Task: estimate the r²SCAN result for Mo incorporated on the Fe sublattice in tetragonal CaFeNiSi2 (space group I-4m2) (1 in 5).
Answer: lattice constant a 3.923 Å, lattice constant c 9.975 Å, mean distance from the doped site to its 4 nearest neighbours 2.414 Å and change in volume per atom 2.567 %

Task: estimate the r²SCAN result for rhombohedral Rh2AgSn4 (space group R-3m).
Answer: lattice constant a 4.277 Å and lattice constant c 28.10 Å

Task: estimate the r²SCAN result for tetragonal IrRh6Zn (space group P4/mmm).
Answer: lattice constant a 3.800 Å and lattice constant c 7.618 Å

Q: What does r²SCAN give for Ru substituting for Bi in Bi2O2Se (space group I4/mmm) (1 in 18)?
A: The lattice constant a is 3.886 Å, the lattice constant c is 12.41 Å and the change in volume per atom is 0.658 %.

Task: estimate the r²SCAN result for tetragonal MgTi2Pt2 (space group P4/mbm).
Answer: lattice constant a 7.418 Å, lattice constant c 3.064 Å, density 10.05 g/cm³, mean distance to the nearest neighbour 2.670 Å and shortest distance between two atoms 2.615 Å

Q: What does GGA-PBEsol give for Si substituting for Ge (site 5 of 5) in Sn6CGe5 (space group P1) (1 in 10)?
A: The lattice constant a is 4.166 Å, the lattice constant b is 7.314 Å, the lattice constant c is 11.11 Å, the mean distance from the doped site to its 4 nearest neighbours is 2.563 Å and the change in volume per atom is -0.535 %.

Q: What does r²SCAN give for tetragonal Nb2Ru (space group I4/mmm)?
A: The lattice constant a is 3.202 Å, the lattice constant c is 9.680 Å, the density is 9.598 g/cm³, the mean distance to the nearest neighbour is 2.761 Å and the shortest distance between two atoms is 2.761 Å.

Task: estimate the r²SCAN result for monoclinic ZrTiTe3 (space group P21/m).
Answer: lattice constant a 7.190 Å, lattice constant b 3.965 Å, lattice constant c 9.910 Å, density 6.344 g/cm³, mean distance to the nearest neighbour 2.809 Å and β of the conventional cell 104.7 °

Task: estimate the r²SCAN result for tetragonal K2NaSbO4 (space group I-4).
Answer: lattice constant a 6.173 Å and lattice constant c 7.609 Å

Task: estimate the GGA-PBEsol result for Au substituting for Ag in Ag4Al (space group C2/m) (1 in 24).
Answer: lattice constant a 9.012 Å, lattice constant b 4.043 Å, lattice constant c 6.326 Å, mean distance from the doped site to its 12 nearest neighbours 2.848 Å and change in volume per atom 0.033 %

Q: What does r²SCAN give for Mo incorporated on the Ti sublattice (site 1 of 2) in D024 TiPt3 (1 in 8)?
A: The lattice constant a is 5.544 Å, the lattice constant c is 9.073 Å, the mean distance from the doped site to its 12 nearest neighbours is 2.774 Å and the change in volume per atom is 0.154 %.

Task: estimate the r²SCAN result for Co incorporated on the Al sublattice (next to 3 C) in rhombohedral Al6C3N2 (space group R-3m) (1 in 18).
Answer: lattice constant a 3.236 Å, lattice constant c 40.48 Å, mean distance from the doped site to its 3 nearest neighbours 1.882 Å and change in volume per atom -0.730 %

Task: estimate the r²SCAN result for trigonal LaPt4Ni (space group P-31m).
Answer: lattice constant a 5.389 Å and lattice constant c 8.460 Å

Experimentally, BiInS3 (Pnma) has a = 9.927, b = 3.889, c = 13.222 Å (film, 500 nm, X-ray diffraction, on the paper's own axes).
Task: estimate the r²SCAN result for orthorhombic BiInS3 (space group Pnma).
Answer: lattice constant a 9.432 Å, lattice constant b 3.927 Å and lattice constant c 13.25 Å

Q: What does r²SCAN give for trigonal Ba3Ti2InO9 (space group P-3m1)?
A: The lattice constant a is 5.768 Å and the lattice constant c is 7.090 Å.

Q: What does r²SCAN give for monoclinic Sr2Cu2Zn (space group C2/m)?
A: The lattice constant a is 7.405 Å, the lattice constant b is 9.538 Å and the lattice constant c is 4.278 Å.